Calculated properties

Nb2VRh (P4/mmm) by HSE06 => formation energy -0.35 eV per atom
Ti-Ru-Rh-Al compound TiRu₃RhAl₃ (#38) by HSE06 (remark: doubtful: it includes the strain energy of another functional's geometry) => formation energy -1.06 eV per atom
aluminum niobate (#13) by revTPSS (remark: doubtful: it includes the strain energy of another functional's geometry) => formation energy -2.70 eV per atom
hafnium platinum selenide Hf₂PtSe₆ (#148) by HSE06+D3(BJ) => formation energy -1.10 eV per atom
Au₂BeSiTe₄ (#82), with the lattice vectors of BeAg₂SiTe₄ by HSE06 => calculated VBM–CBM gap 0.86 eV
Ta-Ru-Al-Zn compound Ta₂Ru₆Al₃Zn (#107) by PBEsol (remark: doubtful) => mixing energy relative to TaRu₃Al₂ and TaRu₃Zn₂ in the P4/mmm structure 6.058 meV atom⁻¹
Pd-Ni compound Pd₂Ni (#139) by r2SCAN => volume 13.6 Å³ per atom
Y-Pt-Zn compound YPt₂Zn₃ (#44) by PBEsol => volume 16.4 Å³ per atom
Mo-Ru-Ni compound MoRu₂Ni₂ (#107) by r2SCAN => a-axis lattice constant 2.623 Å, c 18.52 Å, mass per unit volume 10.83 g/cm³, average nearest-neighbor distance 2.578 Å, shortest center-to-vertex distance in the Ru coordination polyhedron 2.555 Å, longest center-to-vertex distance in the Ru coordination polyhedron 2.747 Å
Mn-Ga compound MnGa (#63), shear strain of +3.6% between the [100] and [010] directions by r2SCAN (remark: without LO-TO splitting) => top zone-centre optical mode 258 cm^-1
strontium disilicide (#166) by PBEsol => elastic Debye temperature θD 387.1 K; vs measured: SrSi2 (P4332): Debye temperature 380 K (polycrystal, from elastic constants, quoted from Hashimoto et al.)
calcium indium sulfide (#66) by PET-OMat-S (machine-learned potential) => volume 25.0 Å³ per atom; vs measured: CaIn2S4 (Fd-3m): volume 22.33 Å³/atom (diffraction)